Simulation summary

HSE06 gives HgMnSSe (Cm, monoclinic) (using the HgZnSSe cell parameters) a maximum atom-resolved spin moment of 4.495 Bohr magnetons. HSE06 gives CuNiO2 (C2/m) (spins 120° spiral) a maximum atom-resolved spin moment of 1.647 Bohr magnetons. HSE06 predicts that Cs₂CrClBr₅ (I4mm, tetragonal) (+2.4% isotropic strain within the (001) plane) has a maximum atom-resolved spin moment of 3.035 Bohr magnetons. HSE06 gives C₄H₂₄Cl₂N₈NiO₈Te₄ (P1̄, triclinic) a maximum atom-resolved spin moment of 1.411 Bohr magnetons. rVV10 predicts that MoBr₄ (C2/m, monoclinic) has a maximum atom-resolved spin moment of 0.755 Bohr magnetons. HSE06+D3(BJ) predicts that BaVI₄ (P2/m, monoclinic) (parallel spins) has a maximum atom-resolved spin moment of 2.689 Bohr magnetons. HSE06 gives MgV₂O₅ (Cmcm, orthorhombic) a maximum atom-resolved spin moment of 1.030 Bohr magnetons. TPSS gives NiSnCl₆ (R3̄, rhombohedral) a maximum atom-resolved spin moment of 1.508 Bohr magnetons. HSE06 gives LiFeI₄ (P2/m, monoclinic) ((010)-layered antiferromagnetic order) a maximum atom-resolved spin moment of 3.891 Bohr magnetons. SOGGA11 gives LaCrCl₂F₄ (I4/mmm, tetragonal) (+2% isotropic strain within the (001) plane) a maximum atom-resolved spin moment of 2.779 Bohr magnetons, a magnetocrystalline anisotropy per atom (positive favours an easy axis over an easy plane) of 0.002 meV atom⁻¹, a K_u of 0.016 MJ/m³ and a μ_orb of the most magnetic element of -0.047 Bohr magnetons. PBE+U predicts that Eu₂Ag₁₁Cu (Pmc2₁, orthorhombic) has a maximum atom-resolved spin moment of 6.740 Bohr magnetons. When CoF2 (rutile, P42/mnm) is measured, the ordered moment is 2.57 μB (powder, for Co, neutron diffraction). r2SCAN gives PdF2-type CoF₂ (↑↑↓↓) a maximum atom-resolved spin moment of 2.677 Bohr magnetons. r2SCAN gives AgNiI₄ (C2, monoclinic) (+3% shear deformation between [010] and [100]) a maximum atom-resolved spin moment of 1.384 Bohr magnetons. HSE06 gives Cs₂MnF₂I₄ (I4/mmm, tetragonal) a maximum atom-resolved spin moment of 3.515 Bohr magnetons. WC predicts that SrCuCrS₃ (P2₁/m, monoclinic) (udud magnetic order) has a maximum atom-resolved spin moment of 2.558 Bohr magnetons and a magnetic energy difference ΔE vs. the FM-start calculation of 14.73 meV per Cr atom. LDA+U gives H4CuO2Cl2 (Pmna) a maximum atom-resolved spin moment of 0.623 Bohr magnetons. HSEsol gives PbRhF₆ (R3̄m, rhombohedral) a maximum atom-resolved spin moment of 0.746 Bohr magnetons. SCAN+rVV10 predicts that RbCuMnTe₂ (I4̄m2, tetragonal) (under uniaxial strain of +2.4% in the [001] direction, other dimensions fixed) has a maximum atom-resolved spin moment of 4.292 Bohr magnetons, an E_strain of 2.235 meV atom⁻¹ and a σ (uniaxial, tension positive) of 1.069 GPa. HSE06 gives Cs₂LiFeCl₆ (Fm3̄m, cubic) (remark: not the ground state) a maximum atom-resolved spin moment of 4.115 Bohr magnetons. LDA predicts that CrTa₂NbN₄ (R3m, rhombohedral) (remark: doubtful: the result may owe much to the strain of another method's geometry) has a maximum atom-resolved spin moment of 2.425 Bohr magnetons. Experiment gives CuCl2 (C2/m) an ordered moment of 0.5 μB (for Cu, at 2 K, by neutron diffraction, on a powder). HSE06 predicts that CuCl2 (P21/c) has a maximum atom-resolved spin moment of 0.655 Bohr magnetons. HSE06 gives Sr₂MnBr₆ (R3̄, rhombohedral) a maximum atom-resolved spin moment of 4.566 Bohr magnetons. PBEsol predicts that ordered Mg₀.₅Cd₀.₅Mn₂SSe₂ (P1, triclinic) (remark: not the ground state) has a maximum atom-resolved spin moment of 4.288 Bohr magnetons. AM05 gives KMoBr₆ (R3̄m, rhombohedral) a maximum atom-resolved spin moment of 0.837 Bohr magnetons. HSE06 predicts that MnTeO₃ (P2₁/c, monoclinic) (remark: not the ground state) has a maximum atom-resolved spin moment of 4.559 Bohr magnetons. HLE17 predicts that Ba₃Fe₂SnO₉ (P3̄m1, trigonal) has a maximum atom-resolved spin moment of 3.536 Bohr magnetons. HSEsol predicts that ScMnCl₅ (C2/c, monoclinic) (↑↑↓↓) has a maximum atom-resolved spin moment of 4.275 Bohr magnetons and an energy relative to the solution from a ferromagnetic initial guess of -1.055 meV per Mn atom. HSE06 predicts that MgMoF₆ (P3̄1c, trigonal) has a maximum atom-resolved spin moment of 1.295 Bohr magnetons. HLE16 gives Mn₂GeSe₄ (I4̄2m, tetragonal) (ε_[001] = -2.4%, uniaxial) a maximum atom-resolved spin moment of 4.447 Bohr magnetons. PBEsol gives HfZrMoO₆ (Cm, monoclinic) a maximum atom-resolved spin moment of 1.615 Bohr magnetons. HSE06 predicts that Rb4RuO4 (C2/m) has a maximum atom-resolved spin moment of 1.362 Bohr magnetons. PBEsol predicts that RuCuF6 (P-31c) (on the lattice of RuAgF6) has a maximum atom-resolved spin moment of 1.589 Bohr magnetons.